Calculated properties

Within PET-OMAD-S (machine-learned potential), pyrite PtP2 is found to have a volume per atom of 15.4 Å^3/atom. As measured, it has a volume of 15.40 Å³/atom (diffraction). InN (P = 20 GPa) was studied in MACE-MPA-0 (machine-learned potential), where its volume per atom equals 14.2 Å^3/atom. When InN (P63mc) at ambient pressure is measured, the volume is 15.39 Å³/atom (diffraction). Within PET-OMAD-S (machine-learned potential), calcite-type MgCO3 is found to have a volume per atom of 9.3 Å^3/atom. Experimentally, MgCO3 (R-3c) has a volume of 9.32 Å³/atom (diffraction). NaNCO in R3m, no. 160 was studied in LDA, where its volume per atom equals 13.0 Å^3/atom. As measured, NaNCO (R3m) has a volume of 13.93 Å³/atom (diffraction). Within PET-MAD-S 1.6 (machine-learned potential), CuMgAs in P4/nmm is found to have a volume per atom of 17.2 Å^3/atom. Experimentally, CuMgAs (P4/nmm) has a volume of 16.31 Å³/atom (diffraction). Within LDA, L12 YPt3 in Pm-3m is found to have a volume per atom of 16.4 Å^3/atom. Experimentally, YPt3 (Pm-3m) has a volume of 16.84 Å³/atom (diffraction). cristobalite-type BAsO4 (P = 6 GPa) was studied in r2SCAN, where its volume per atom equals 10.5 Å^3/atom. In experiments on BAsO4 (I-4) at ambient pressure, the volume is 11.26 Å³/atom (diffraction). B2 HfRu was studied in PBEsol, where its volume per atom equals 16.4 Å^3/atom. Experiment gives HfRu (Pm-3m) a volume of 16.90 Å³/atom (diffraction).